Simulation summary

Compound	Space group	System	Theory	Result	measured
CoNi2Cu2	R3m	-0.5% equibiaxial strain in (0001)	EAM (force field)	energy relative to the unstrained cell 0.597 meV/atom; mean in-plane stress, positive in tension -1.716 GPa	-
WReTe4	P-6m2	-	rev-vdW-DF2	density 9.489 g/cm³; mean distance to the nearest neighbour 2.720 Å; lattice constant a 3.599 Å; lattice constant c 13.74 Å; mean distance from the W site to its 6 nearest neighbours 2.748 Å	-
wurtzite AlAs	P6_3mc	ε_[1-100] = -0.75%, uniaxial	CHGNet 0.3.0 (machine-learned potential)	volume 23.5 Å³ per atom	unstrained AlAs (F-43m): volume 22.67 Å³/atom (diffraction)
TlAuP2	R3m	-	MACE-MPA-0 (machine-learned potential)	lowest optical phonon at the zone centre (negative if imaginary) 24.95 cm⁻¹	-